C10H12Ag2N2O6S8 (P21/c): theory against experiment

Volume. Calculations give 12.43 Å³/atom with r2SCAN+rVV10. In the lab it is 13.14 Å³/atom (293 K, diffraction).